| Crystal | Symmetry | Case | observed | Functional | Remark | Result |
|---|---|---|---|---|---|---|
| Ga2AsCl | Pmn21 | +2% biaxial strain in the (001) plane | - | GW (G₀W₀@PBE) | - | calculated band gap 1.26 eV |
| TiGe | F4̄3m | - | - | HSEsol | doubtful: the step to a band edge, which was taken from another method's bands, may not hold here | calculated band gap 0.74 eV |
| TaZrC₂ | P4/mmm | - | - | DFT-LDA | - | volume 11.5 Å³/atom |
| Ti₂TaCo₃ | Cm | -0.8% uniaxial strain along [001] | - | GGA-PBEsol | - | volume 13.1 Å³/atom |
| TiSn₂S₄Se₂ | P3̄m1 | -1.6% biaxial strain in the (0001) plane | - | PBE+D3(BJ) | - | energy relative to the unstrained cell 5.582 meV/atom; mean in-plane stress, positive in tension -2.491 GPa |
| Cu₂ScAlO₄ | P1̄ | on the lattice of Cu2InAlO4 | - | SevenNet-0+D3(BJ) (machine-learned potential) | - | bulk modulus 125 GPa |
| Sc₂AgTiN₄ | P6̄m2 | - | - | revPBE | - | volume 13.5 Å³/atom |
| TaW2CN2 | P3m1 | at 2 GPa | - | r²SCAN | doubtful | lattice constant c 18.20 Å |
| Pt₂NiAg₂Cu₇ | Pmmm | -1.2% biaxial strain in the (001) plane | - | EAM (force field) | - | energy relative to the unstrained cell 1.231 meV/atom; mean in-plane stress, positive in tension -1.366 GPa |
| RuCuAl | F4̄3m | -3% biaxial strain in the (111) plane | - | GGA-PBE | - | volume 15.0 Å³/atom |
| NiSi | Pmmn | - | NiSi (Pnma): Debye temperature 497 K (single crystal, calorimetric, T^3 term of the low-temperature specific heat) | GGA-PBEsol | - | transverse speed of sound in a polycrystal 3.497 km/s; elastic Debye temperature 519.3 K |
| MnPtSb | F-43m | - | saturation moment per atom 1.32 μB (ground state) | GGA-PBEsol | - | net magnetic moment 1.35 μB/atom |
| TiNiSi₂ | P4/mmm | -1% biaxial strain in the (001) plane | - | GGA-PBEsol | - | lattice constant a 3.739 Å; lattice constant c 3.531 Å; density 5.475 g/cm³; mean distance to the nearest neighbour 2.571 Å; shortest distance from Si to its first shell of neighbours 2.571 Å; longest distance from Si to its first shell of neighbours 2.644 Å |
| Rb2PtS2 | Immm | -3.6% uniaxial strain along [100], other dimensions held | - | HSE06@PBE | - | calculated band gap 2.37 eV |
| Fe6CoNi | Amm2 | - | - | GGA-PBEsol | - | density of states within about 0.2 eV of the Fermi level 0.917 states/eV per atom; spin polarisation near the Fermi level -45.04 %; largest spin moment on one atom 2.590 μB |
| α-PbO2-type TiO₂ | - | - | TiO2 (anatase, I41/amd): electron mass 1 m_e (approximate) | GFN1-xTB (tight binding) | doubtful | mean electron effective mass 4.25 m_e |
| WCrB₈ | C2/m | - | - | GGA-PBEsol | - | density of states within about 0.2 eV of the Fermi level 0.109 states/eV per atom |
| CaMnSb₂ | P4/nmm | - | - | GGA-PBE | - | lattice constant a 4.334 Å; lattice constant c 10.85 Å |
| InGa₂PAs₂ | Imm2 | - | - | DFT-LDA | - | mean electron effective mass 0.03 m_e |
| ordered Sn₁.₅Ge₁.₅P₄ | R3 | - | - | GGA-PBE | - | shear modulus (Hill average) 20.90 GPa; Young's modulus (Hill average) 54.06 GPa; elastic constant C11 78.18 GPa; elastic constant C12 21.70 GPa; elastic constant C13 22.82 GPa |
| PdTe2 | - | sheet | - | GGA-PBEsol | - | electron affinity 3.89 eV |
| ordered Sn₀.₈₇₅Si₀.₁₂₅ | Cm | +0.75% biaxial strain in the (001) plane | - | PET-MAD-S 1.6 (machine-learned potential) | - | volume 33.7 Å³/atom |
| BaSrZr₂O₆ | P4/mmm | - | - | SCAN | doubtful | hole mass (harmonic mean over directions) 1.283 m_e |
| YScGaN₃ | P3m1 | - | - | revPBE | - | hole mass (harmonic mean over directions) 0.650 m_e |
| Co3Ni2Si10 | C2/m | +1.5% shear strain between [010] and [001] | - | DFT-LDA | - | calculated band gap 0.00 eV |
| LaSbSc2O6 | R32 | at 4 GPa | - | r²SCAN | - | lattice constant a 5.692 Å; lattice constant c 13.69 Å; density 5.790 g/cm³; mean distance to the nearest neighbour 2.115 Å; shortest distance from Sc to its first shell of neighbours 2.059 Å; longest distance from Sc to its first shell of neighbours 2.108 Å |
| Ga2B2N3As | Pmm2 | at 3 GPa | - | DFT-LDA | - | calculated band gap 0.55 eV |
| TaO₂F | P4/mmm | -3.6% uniaxial strain along [001] | - | PET-MAD-S 1.6 (machine-learned potential) | - | lowest optical phonon at the zone centre (negative if imaginary) -132.8 cm⁻¹ |
| In₂S₃ | R3̄c | - | In2S3 (I41/amd): band gap 1.96 eV | GGA-PBE | - | calculated band gap 0.22 eV |
| MoHg₇ | Fm3̄m | - | - | GGA-PBE | doubtful | density of states within about 0.2 eV of the Fermi level 0.259 states/eV per atom |
| Al2GaAs3 | I-4m2 | +1% biaxial strain in the (110) plane | - | SCAN | - | volume 23.0 Å³/atom |
| Pb2CaFeO4 | Pmmm | - | - | GGA-PBEsol | - | density of states within about 0.2 eV of the Fermi level 0.270 states/eV per atom; spin polarisation near the Fermi level -54.13 %; largest spin moment on one atom 2.912 μB |